Computed values

compound	space group	system	experiment	theory	remark	result
MgO	Fm-3m	Bi substituting for Mg, 12.5% Bi	undoped MgO (Fm-3m): band gap 7.8 eV	PBE	-	calculated largest eigenvalue gap in the neighborhood of the Fermi level 2.821 eV; calculated E_gap (HOMO-LUMO) 0.000 eV
aluminum indium oxide (AlInO3)	R3c, rhombohedral	(11-20)-oriented surface, film 7.7 angstroms in thickness	-	LDA	-	ionization energy 6.93 eV
TiWAl6 intermetallic	C2/m, monoclinic	-	-	r2SCAN	-	density of states within about 0.4 eV of the Fermi energy 0.244 states/eV per atom
hexagonal zinc selenide	-	(10-10)-oriented surface, film 14.0 angstroms in thickness	ZnSe (cubic, F-43m): electron affinity 4.09 eV	LDA	-	EA 4.29 eV
Al2PAs	P-4m2, tetragonal	neutral aluminum on the arsenic site (AlAs), 32-atom host supercell, chemical potentials taken from the elemental phases	-	PBE	doubtful: it includes the strain energy of another functional's geometry	E_form 3.88 eV
Bi2Sb2S3Te3	Cm, monoclinic	(010)-oriented surface, film 8.3 angstroms in thickness	-	PET-OMAD-S (machine-learned potential)	-	surface energy γ 0.28 J/m²
sodium chloride (NaCl)	-	(110)-oriented surface, film 12.1 angstroms in thickness	NaCl (Fm-3m): surface energy 0.3 J/m² (experimental)	PBE+D3(BJ)	doubtful: it includes the strain energy of another functional's geometry	surface energy γ 0.48 J/m²
niobium titanium sulfide (NbTiS4)	P-6m2, hexagonal	neutral missing titanium atom (VTi), calculated in a cell of 24 atoms	-	GFN1-xTB (tight binding)	doubtful: it relaxed to a cell whose proportions differ from the given one's by over 8%	density of states within about 0.4 eV of the Fermi energy 0.882 states/eV per atom
Mg2SSe	R3m	(11-20) surface, 6.2 Å film	-	r2SCAN	-	ionization energy 6.20 eV
titanium dioxide-II	Pbcn, orthorhombic	-	TiO2 (P42/mnm): volume 10.41 Å³/atom (diffraction)	PET-OMat-S+D3(BJ) (machine-learned potential)	-	average volume per atom 10.3 Å³/atom
indium monotelluride (InTe)	I4/mcm, tetragonal	(101)-oriented surface, film 10.7 angstroms in thickness	-	LDA	doubtful: it includes the strain energy of another functional's geometry	surface energy γ 0.48 J/m²
Fe4HfMnO8	F-43m	-	-	PW91	not the ground state	density of states within about 0.4 eV of the Fermi energy 0.773 states/eV per atom; spin polarization around the Fermi energy -38.91 %; largest on-site spin moment 4.050 Bohr magnetons
IrRhCu6 intermetallic	P-6m2, hexagonal	-	-	r2SCAN	-	a-axis lattice constant 5.183 Å; length of lattice vector c 4.194 Å
cadmium chloride (CdCl2)	R-3m, rhombohedral	2D slab, 2-layer stack	-	r²SCAN+D3(BJ)	-	EA 3.90 eV
titanium tantalum carbide (TiTaC2)	P4/mmm, tetragonal	-	-	PBE	-	density of states within about 0.2 eV of the Fermi energy 0.300 states/eV per atom; mean Fermi speed 6.748 10⁵ m/s
Al3N2P	P3m1, trigonal	substitutional cadmium impurity at the aluminum site (CdAl) (next to 1 N), x_Cd = 8.33%	-	PBE	-	a-axis lattice constant 3.294 Å; length of lattice vector c 8.669 Å; average distance from the dopant site to its nearest neighbor 2.187 Å; per-atom volume change ΔV/V0 0.772 %
lead bismuth selenide (PbBi2Se4)	R-3m, rhombohedral	2D slab, 2-layer stack	-	r²SCAN+rVV10	-	EA 5.07 eV
Ge2SiC	P3m1, trigonal	neutral native carbon interstitial (C_i), 36-atom host supercell, chemical potentials taken from the elemental phases	-	PET-OMat-S (machine-learned potential)	-	E_form 2.29 eV
calcium zinc cadmium oxide (Ca10ZnCdO12)	C2/m, monoclinic	-	-	PBE	-	calculated Eg 3.02 eV
InBiPCl	R3m	sheet, 1 layer	-	LDA	doubtful: it includes the strain energy of another functional's geometry	E_f -0.30 eV/atom
TiVO4	P21	-	-	r²SCAN+rVV10	doubtful: it includes the strain energy of another functional's geometry	E_f -3.03 eV/atom
WMoSeTe3	P3m1, trigonal	-	-	HSE06	-	calculated largest eigenvalue gap in the neighborhood of the Fermi level 1.080 eV; calculated E_gap (HOMO-LUMO) 1.080 eV
Ti4V3MoN4	Pmm2	S substituting for N (site 2 of 4), 25% S	-	AM05	-	density of states within about 0.4 eV of the Fermi energy 0.829 states/eV per atom
hcp hafnium	-	-	-	PBE	-	density of states within about 0.2 eV of the Fermi energy 0.793 states/eV per atom; mean Fermi speed 3.994 10⁵ m/s
MoPt2-type VPt2	-	(100)-oriented surface, film 9.6 angstroms in thickness	-	PBE	-	calculated Eg 0.00 eV
NaAlSSe	R3m, rhombohedral	-	-	PBE0@PBE	-	calculated Eg 3.36 eV
Ta2AsP	Imm2, orthorhombic	(010)-oriented surface, film 5.0 angstroms in thickness	-	LDA	-	surface energy γ 3.06 J/m²
Zn6S2Se3Te	P3m1, trigonal	substitutional arsenic impurity at the selenium site (AsSe) (site 1 of 3), 1 of 9 replaced	-	LDA	doubtful: it includes the strain energy of another functional's geometry	substitution energy 1.79 eV
Co2NiSi6	I4/mmm	(100) surface, 7.5 Å film	-	PBEsol	-	density of states within about 0.2 eV of the Fermi energy 0.515 states/eV per atom
tantalum niobium carbide (Ta2Nb4C3)	Cm, monoclinic	substitutional tin impurity at the tantalum site (SnTa) (site 2 of 2), 1 of 6 replaced	-	LDA	-	substitution energy 2.67 eV
palladium nickel germanide (PdNiGe2)	Pmn2_1, orthorhombic	(100)-oriented surface, film 5.3 angstroms in thickness	-	PBEsol	-	surface energy γ 1.42 J/m²
Li2La2Si2Ge	Cmc2_1, orthorhombic	-	-	LDA	doubtful: it includes the strain energy of another functional's geometry	ΔE_mix vs. Cmcm Li2La2Ge3 and Cmcm Li2La2Si3 16.37 meV/atom